Calculated properties

Within DFT (PBEsol), tetragonal NbAlO4 (space group I4_1/a, tetragonal) is found to have a hole mass (harmonic mean over directions) of 1.020 m_e.
Within DFT (PBE), SnSiGe2 (space group Pmm2) (at 4 GPa) is found to have a volume of 24.3 Å³/atom.
Within DFT (PBEsol), Cs2PdF6 (space group Fm-3m) (-2% uniaxial strain along [111]) is found to have a volume of 19.8 Å³/atom. In experiments on unstrained Cs2PdF6 (Fm-3m), the volume is 20.25 Å³/atom (diffraction).
Within DFT (PBE), trigonal HgCdS2 (space group P3m1, trigonal) is found to have a volume of 26.6 Å³/atom.